Calculated properties

* Al5NP2As2 [R3m, no. 160]: GGA-PBEsol volume 19.2 Å³/atom
* HgZnCuBSe4 [I-4, no. 82], under uniaxial strain of -1% in the [100] direction: GGA-PBEsol volume 20.5 Å³/atom
* CdKCO3F [P-6m2, no. 187]: r²SCAN volume 14.0 Å³/atom [experiment: volume = 14.44 Å³/atom (293 K, diffraction)]
* ZrSe2 [P6_3mc, no. 186]: HSE06+D3(BJ) volume 24.2 Å³/atom
* Ga2AuPdZr2 [P-3m1, no. 164], P-3m1 ordering, 38% unlike pairs: PET-OMAD-S (machine-learned potential) volume 17.5 Å³/atom
* InAuCa [Pnma, no. 62], under an applied pressure of 3 GPa: GGA-PBEsol volume 22.4 Å³/atom [experiment: InAuCa (Pnma) at ambient pressure: volume = 23.72 Å³/atom (diffraction)]
* YTiF6 [Fm-3m], -0.5% biaxial strain in the (110) plane: PET-OMat-S (machine-learned potential) volume 18.0 Å³/atom
* HfS3 [P2_1/m, no. 11]: PET-OMAD-S+D3(BJ) (machine-learned potential) volume 18.8 Å³/atom